{"formula": "Cr", "sg": "Im-3m", "xc": "DFT-PBEsol", "Voigt-Reuss-Hill Poisson ratio ν_VRH": 0.297, "longitudinal wave speed cL in a polycrystal [km s⁻¹]": 7.709, "polycrystalline shear wave velocity [km s⁻¹]": 4.143, "Debye characteristic temperature from elastic data [K]": 616.9, "experiment": "Poisson's ratio = 0.21 (isotropic), longitudinal speed of sound = 6608 m/s (293 K), transverse speed of sound = 4.03 km/s (isotropic), Debye temperature = 630 K (low-temperature value)"}
{"formula": "zinc-blende mercury sulfide", "xc": "DFT-PBEsol", "Voigt-Reuss-Hill Poisson ratio ν_VRH": 0.382, "longitudinal wave speed cL in a polycrystal [km s⁻¹]": 3.266, "polycrystalline shear wave velocity [km s⁻¹]": 1.427, "Debye characteristic temperature from elastic data [K]": 163.1, "experiment": "HgS (cinnabar, P3121): longitudinal speed of sound = 2.4 km/s, transverse speed of sound = 1.27 km/s; HgS (phase not stated): Debye temperature = 152 K (calorimetric, extrapolated to 0 K)"}
{"formula": "KI (potassium iodide)", "sg": "Fm-3m, #225", "xc": "DFT-PBEsol", "Voigt-Reuss-Hill Poisson ratio ν_VRH": 0.288, "longitudinal wave speed cL in a polycrystal [km s⁻¹]": 2.548, "polycrystalline shear wave velocity [km s⁻¹]": 1.389, "Debye characteristic temperature from elastic data [K]": 132.1, "experiment": "Poisson's ratio = 0.283 (rock salt, single crystal, 300 K, Hill average of single-crystal constants, ultrasonic pulse), longitudinal speed of sound = 2.62 km/s (at 298 K), transverse speed of sound = 1.382 km/s (rock salt, single crystal, 295 K, Hill average of single-crystal constants, ultrasonic pulse), Debye temperature = 131 K (calorimetric, limit T to 0 K)"}
{"formula": "NaCl-type cesium iodide", "xc": "DFT-PBEsol", "Voigt-Reuss-Hill Poisson ratio ν_VRH": 0.307, "longitudinal wave speed cL in a polycrystal [km s⁻¹]": 2.039, "polycrystalline shear wave velocity [km s⁻¹]": 1.077, "Debye characteristic temperature from elastic data [K]": 93.74, "experiment": "CsI (CsCl structure, Pm-3m): transverse speed of sound = 1.267 km/s (polycrystal, derived from elastic constants and density, VRH average); CsI (CsCl type, Pm-3m): Poisson's ratio = 0.26, longitudinal speed of sound = 2.225 km/s (286 K, Hill average from single-crystal constants, ultrasonic pulse); CsI (Pm-3m): Debye temperature = 124 K (single crystal, calorimetric, specific heat at 1.7-20 K)"}
{"formula": "L12 scandium trialuminide", "xc": "DFT-PBEsol", "Voigt-Reuss-Hill Poisson ratio ν_VRH": 0.177, "longitudinal wave speed cL in a polycrystal [km s⁻¹]": 7.895, "polycrystalline shear wave velocity [km s⁻¹]": 4.946, "Debye characteristic temperature from elastic data [K]": 632.8, "experiment": "Poisson's ratio = 0.22 (L1_2, 298 K)"}
{"formula": "full-Heusler NbFe₂Al", "sg": "Fm-3m, #225", "xc": "DFT-PBEsol", "Voigt-Reuss-Hill Poisson ratio ν_VRH": 0.253, "longitudinal wave speed cL in a polycrystal [km s⁻¹]": 7.296, "polycrystalline shear wave velocity [km s⁻¹]": 4.197, "Debye characteristic temperature from elastic data [K]": 597.9}
{"formula": "rock-salt lithium chloride", "sg": "Fm-3m, #225", "case": "at a pressure of 5 GPa", "xc": "DFT-PBEsol", "Voigt-Reuss-Hill Poisson ratio ν_VRH": 0.246, "longitudinal wave speed cL in a polycrystal [km s⁻¹]": 6.477, "polycrystalline shear wave velocity [km s⁻¹]": 3.758, "Debye characteristic temperature from elastic data [K]": 509.2, "experiment": "LiCl (Fm-3m) at ambient pressure: Poisson's ratio = 0.245 (298 K), transverse speed of sound = 3.058 km/s (298 K), Debye temperature = 422 K (calorimetric, low-temperature limit); LiCl (NaCl structure, Fm-3m) at ambient pressure: longitudinal speed of sound = 5.26 km/s (polycrystal, derived from elastic constants and density, VRH average)"}
{"formula": "A15 Nb3Si", "sg": "Pm-3n", "xc": "DFT-PBEsol", "Voigt-Reuss-Hill Poisson ratio ν_VRH": 0.298, "longitudinal wave speed cL in a polycrystal [km s⁻¹]": 6.365, "polycrystalline shear wave velocity [km s⁻¹]": 3.414, "Debye characteristic temperature from elastic data [K]": 448.6, "experiment": "Debye temperature = 310 K (A15)"}
{"formula": "K₂NaInF₆", "sg": "Fm-3m, #225", "xc": "DFT-PBEsol", "Voigt-Reuss-Hill Poisson ratio ν_VRH": 0.276, "longitudinal wave speed cL in a polycrystal [km s⁻¹]": 4.576, "polycrystalline shear wave velocity [km s⁻¹]": 2.547, "Debye characteristic temperature from elastic data [K]": 336.8}
{"formula": "half-Heusler TiCoAs", "sg": "F-43m", "xc": "DFT (LDA)", "Voigt-Reuss-Hill Poisson ratio ν_VRH": 0.277, "longitudinal wave speed cL in a polycrystal [km s⁻¹]": 6.722, "polycrystalline shear wave velocity [km s⁻¹]": 3.735, "Debye characteristic temperature from elastic data [K]": 516.3}
{"formula": "CsCl-type IrAl", "xc": "DFT-PBEsol", "Voigt-Reuss-Hill Poisson ratio ν_VRH": 0.322, "longitudinal wave speed cL in a polycrystal [km s⁻¹]": 5.306, "polycrystalline shear wave velocity [km s⁻¹]": 2.717, "Debye characteristic temperature from elastic data [K]": 381.7}
{"formula": "zinc-blende indium antimonide", "sg": "F-43m, #216", "xc": "DFT-PBEsol", "Voigt-Reuss-Hill Poisson ratio ν_VRH": 0.299, "longitudinal wave speed cL in a polycrystal [km s⁻¹]": 3.491, "polycrystalline shear wave velocity [km s⁻¹]": 1.870, "Debye characteristic temperature from elastic data [K]": 190.7, "experiment": "Poisson's ratio = 0.298 (isotropic average of measured elastic constants), longitudinal speed of sound = 3.7 km/s, transverse speed of sound = 1.91 km/s (293 K), Debye temperature = 208 K (from elastic constants)"}
{"formula": "galena (PbS)", "sg": "Fm-3m", "xc": "PET-OMAD-S (machine-learned potential)", "Voigt-Reuss-Hill Poisson ratio ν_VRH": 0.295, "longitudinal wave speed cL in a polycrystal [km s⁻¹]": 3.354, "polycrystalline shear wave velocity [km s⁻¹]": 1.808, "Debye characteristic temperature from elastic data [K]": 203.5, "experiment": "Poisson's ratio = 0.28 (rock salt, ultrasonic sound velocity), longitudinal speed of sound = 3460 m/s, or 3.46 km/s (NaCl type), transverse speed of sound = 1900 m/s (300 K, ultrasonic pulse-echo), Debye temperature = 225 K (cubic NaCl, calorimetric, three-dimensional Debye fit, 50 K to room temperature)"}
{"formula": "SrHg", "sg": "Pm-3m", "xc": "DFT-PBEsol", "Voigt-Reuss-Hill Poisson ratio ν_VRH": 0.283, "longitudinal wave speed cL in a polycrystal [km s⁻¹]": 2.668, "polycrystalline shear wave velocity [km s⁻¹]": 1.469, "Debye characteristic temperature from elastic data [K]": 156.5}
{"formula": "Ca₃AsCl₃", "sg": "Pm-3m, #221", "xc": "DFT (LDA)", "Voigt-Reuss-Hill Poisson ratio ν_VRH": 0.238, "longitudinal wave speed cL in a polycrystal [km s⁻¹]": 5.513, "polycrystalline shear wave velocity [km s⁻¹]": 3.233, "Debye characteristic temperature from elastic data [K]": 364.5}
{"formula": "B3 beryllium sulfide", "xc": "PET-OMAD-S (machine-learned potential)", "Voigt-Reuss-Hill Poisson ratio ν_VRH": 0.224, "longitudinal wave speed cL in a polycrystal [km s⁻¹]": 8.553, "polycrystalline shear wave velocity [km s⁻¹]": 5.099, "Debye characteristic temperature from elastic data [K]": 694.5}